compound; symmetry; system; theory; remark; volume per atom [A^3/atom]; measured
Pb3SiC2; P3m1, #156; at 0.5 GPa; MACE-MPA-0 (machine-learned potential); -; 20.8; -
rhombohedral BiFeO3; R3c; -0.8% uniaxial strain along [0001]; PET-OMat-S (machine-learned potential); not the ground state; 12.9; unstrained BiFeO3 (R3c): volume 12.47 Å³/atom (295 K, diffraction)
PbZnSeTe; R3m, #160; -; PET-OMat-S (machine-learned potential); -; 29.3; -
ZrNiSi2; Pmn21, #31; -1% biaxial strain in the (001) plane; MACE-MPA-0 (machine-learned potential); -; 14.2; -